Computed values

| Crystal | Space group | experiment | Method | Result |
|---|---|---|---|---|
| Sr3Pt2P4 | C2/m | - | DFT (r2SCAN) | bare conduction-electron plasma energy Ep 3.50 eV; minimum unscreened plasma energy over polarizations 1.73 eV; lowest-energy plasmon 14.89 eV; solar absorptance αs (opaque) 60 %; fraction of daylight transmitted by a 10-nm-thick film 38 %; hyperbolic spectral bandwidth Δ(ħω) 0.37 eV |
| Br15CoPa6 | #229 | - | r2SCAN+U+rVV10 | average Co Bader charge -2.20 e; average Pa Bader charge 1.94 e; average Br Bader charge -0.63 e |
| AuCaSb | #194 | volume 23.85 Å³/atom (diffraction) | DFT (r2SCAN) | volume 25.6 A^3/atom |
| Cl6CsHgMo | #149 | - | r2SCAN+U+rVV10 shifted to the HSE06 gap | static index of refraction (electronic only) 1.83; ion-clamped dielectric constant 3.34; refractive index at a wavelength of 589 nm 1.89; long-wavelength birefringence 0.048; birefringence (λ = 589 nm) 0.073; Abbe number (νd) 15 |